crystal, space group, case, observed, method, cell volume per atom [Å³/atom]
O6Sr2TiV, P4/mmm, -0.8% (100) biaxial strain, -, MACE-MPA-0 (machine-learned potential), 12.0
H5K3Zn, I4/mcm, +0.75% (001) biaxial strain, unstrained H5K3Zn (I4/mcm): volume 17.83 Å³/atom (diffraction), DFT (PBEsol), 16.7
GeSi6C, Pm, +3% biaxial strain in the (010) plane, -, DFT (PBEsol), 18.3
ordered Sc0.6In0.2Ga0.2N, I4mm, +0.5% [001] uniaxial strain, -, DFT (PBEsol), 11.2
CaSbI, Fmmm, -, -, PET-MAD-S 1.6 (machine-learned potential), 33.0
Ta3Nb2VN6, P-6, +1% uniaxial strain along [0001], -, DFT (PBE), 11.3
Ag2CdTl, Pmm2, -1% [100] uniaxial strain, -, DFT (PBE), 21.3
BiNbS6Sr, P312, -, -, DFT-LDA, 23.4
Ge3Si3N8, C2, +3% biaxial strain in the (001) plane, -, MACE-MPA-0 (machine-learned potential), 11.2
ordered In0.5Ga0.5Sb, P3m1, under 0.5 GPa, -, DFT (PBE), 32.8
Al2As2GaP, Cm, -2.25% (001) biaxial strain, -, DFT (PBEsol), 21.4
PbWS2Se2, P2/m, -, -, rev-vdW-DF2, 23.0